Calculations on BCa2IN2 [R-3m] with hybrid DFT (HSE06) yield a calculated minimum direct band gap of 4.02 eV.
Calculations on Zn2SiH2F6 [Cmce] with HSE06+D3 yield a calculated minimum direct band gap of 5.98 eV, a ρ_calc of 3.30 g/cm3 and a decomposition energy ΔEd (compound minus competing phases) of 88 meV per atom.
With hybrid DFT (HSE06), we obtain for ILuO [Pmmn] a calculated minimum direct band gap of 4.76 eV.
Calculations on CuH6LiSr2 [Pm-3m] with DFT (r2SCAN) yield a calculated minimum direct band gap of 0.78 eV.
Calculations on Mo2S2Se4W [P-6m2] with hybrid DFT (HSE06) yield a calculated minimum direct band gap of 1.34 eV.
With hybrid DFT (HSE06), we obtain for TlCuO [P21/m] a calculated minimum direct band gap of 1.63 eV, a ρ_calc of 7.09 g/cm3 and a decomposition energy ΔEd (compound minus competing phases) of 20 meV per atom.
With hybrid DFT (HSE06), we obtain for MgO6Sn2W [R3] a calculated minimum direct band gap of 2.71 eV.
With hybrid DFT (HSE06), we obtain for Ga8P6SSe2 [C2221] a calculated minimum direct band gap of 2.44 eV, a ρ_calc of 4.22 g/cm3 and a decomposition energy ΔEd (compound minus competing phases) of 6 meV per atom.
Calculations on AsTeI [P3m1] with hybrid DFT (HSE06) yield a calculated minimum direct band gap of 1.55 eV.
Calculations on Ba2S4Ti [Pnma] with hybrid DFT (HSE06) yield a calculated minimum direct band gap of 2.96 eV.
With hybrid DFT (HSE06), we obtain for CuCl [P3121] a calculated minimum direct band gap of 3.96 eV. As measured, CuCl (F-43m) has a band gap of 3.3 eV.
Calculations on F6Ga2Si [Fm-3m] with HSE06+D3 yield a calculated minimum direct band gap of 5.46 eV, a ρ_calc of 3.54 g/cm3 and a decomposition energy ΔEd (compound minus competing phases) of 66 meV per atom.
With r2SCAN+rVV10, we obtain for Cd2GeS4 [I-42m] a calculated minimum direct band gap of 2.64 eV.
With hybrid DFT (HSE06), we obtain for InSnF5 [P4] a calculated minimum direct band gap of 5.14 eV.
With hybrid DFT (HSE06), we obtain for ZrSn2O6 [Cmmm] a calculated minimum direct band gap of 3.32 eV.
Calculations on SeSn2Te [Pmn21] with r2SCAN+rVV10 yield a calculated minimum direct band gap of 0.92 eV.
Calculations on ClIO2Sb2 [P-1] with hybrid DFT (HSE06) yield a calculated minimum direct band gap of 2.96 eV.
Calculations on Ba3F4Na2Te2 [I4/mmm] with hybrid DFT (HSE06) yield a calculated minimum direct band gap of 3.60 eV.
Calculations on O6PdRa2Zr [R3m] with hybrid DFT (HSE06) yield a calculated minimum direct band gap of 3.59 eV.
With DFT (r2SCAN), we obtain for Ba4S4Sb6Te9 [C2/m] a calculated minimum direct band gap of 0.66 eV.
Calculations on Ac2O4Zn [I4/mmm] with hybrid DFT (HSE06) yield a calculated minimum direct band gap of 4.36 eV, a ρ_calc of 9.36 g/cm3 and a decomposition energy ΔEd (compound minus competing phases) of 53 meV per atom.
Calculations on PbSb2S4 [R-3m] with hybrid DFT (HSE06) yield a calculated minimum direct band gap of 1.13 eV. Measurements on PbSb2S4 (zinkenite, F5_6 orthorhombic, Pnma) find a band gap of 1.38 eV (77 K, photoconductivity spectra).
With hybrid DFT (HSE06), we obtain for antiperovskite AsMg3N [Pm-3m] a calculated minimum direct band gap of 2.31 eV and a ρ_calc of 3.62 g/cm3.
Calculations on GaInO4Sr [I-4] with hybrid DFT (HSE06) yield a calculated minimum direct band gap of 3.78 eV, a ρ_calc of 4.95 g/cm3 and a decomposition energy ΔEd (compound minus competing phases) of 187 meV per atom.
Calculations on Br3K [Pnnm] with hybrid DFT (HSE06) yield a calculated minimum direct band gap of 3.35 eV.
With hybrid DFT (HSE06), we obtain for BaH4Mg [Cmcm] a calculated minimum direct band gap of 3.57 eV.
With r2SCAN+rVV10, we obtain for cristobalite-type BAsO4 [I-4] a calculated minimum direct band gap of 5.94 eV.
Calculations on O4SeTe [P42/m] with hybrid DFT (HSE06) yield a calculated minimum direct band gap of 4.91 eV.
Calculations on AgCl4Cs5 [P4/mmm] with hybrid DFT (HSE06) yield a calculated minimum direct band gap of 1.88 eV.
Calculations on K4Se4Zr [P-43m] with hybrid DFT (HSE06) yield a calculated minimum direct band gap of 3.66 eV.
With DFT (r2SCAN), we obtain for AlGaIn2O6 [Cm] a calculated minimum direct band gap of 2.85 eV.
Calculations on FNbO2 [P4/mmm] with hybrid DFT (HSE06) yield a calculated minimum direct band gap of 3.46 eV. Experiment gives FNbO2 (alloy, Pm-3m) a band gap of 3.29 eV (UV-vis diffuse reflectance).